Simulation summary

crystal	space group	system	theory	remark	calculated direct band gap [eV]	experimental value
GaAl2N3	I4/mmm	+1.6% biaxial strain in the (001) plane, other dimensions held	DFT-HSE06	-	4.566	GaAl2N3 (alloy, P63mc): band gap 4.87 eV (film, optical transmittance and reflectance)
ZnCaBaSb2	Cmc2_1	-	DFT (LDA)	doubtful: the gap is so narrow that the bands may be crossed or inverted	0.296	-